Crystal & Space group & System & Method & Result & lab value \\
\hline
ZrCo$_{4}$Si$_{2}$ & P4$_{2}$/mnm & - & r²SCAN & calculated band gap 0.00 eV & - \\
KMo2O5 & P-1 & (001) surface & r²SCAN & work function 1.71 eV & - \\
ordered RuSb$_{0.25}$As$_{0.75}$ & Pm & - & r²SCAN & formation energy -0.24 eV/atom & - \\
zinc hydroxide & P2$_{1}$2$_{1}$2$_{1}$ & - & r²SCAN & volume 10.4 Å³/atom & volume 10.65 Å³/atom (50 K, diffraction) \\
CuRuO$_{4}$ & Cmmm & - & r²SCAN & shear modulus 88 GPa; Young's modulus 230 GPa & - \\
ZrNi$_{4}$Zn & F-43m & point defect C$_{i}$ & r²SCAN & binding energy of one added C atom -2.00 eV; volume that one added C atom takes up 7.9 Å³; change of the cell's net moment with one C atom added 0.00 μB & - \\
Cr$_{4}$Sb$_{2}$O$_{9}$ & C2/c & - & r²SCAN+U & shear modulus 73 GPa; Young's modulus 183 GPa & - \\
Nd$_6$PbGe$_2$S$_{14}$ & P3 & - & r²SCAN & shear modulus 34 GPa; Young's modulus 87 GPa & - \\
Ir2Si & Fm-3m & (331) surface & r²SCAN & work function 5.14 eV & - \\
ordered Hg$_{0.45}$Cd$_{0.45}$Zn$_{0.1}$Te$_{0.2}$S$_{0.8}$ & P2 & - & r²SCAN+rVV10 & volume 26.2 Å³/atom & - \\
Ti$_{11}$N$_{13}$ & Fmmm & - & r²SCAN & volume 10.0 Å³/atom & - \\
CaNiZn$_{2}$ & Cmcm & - & r²SCAN & density 5.31 g/cm³; energy above competing phases 23 meV/atom; cohesive energy 2.69 eV/atom; states at Fermi level 0.54 per eV per atom & - \\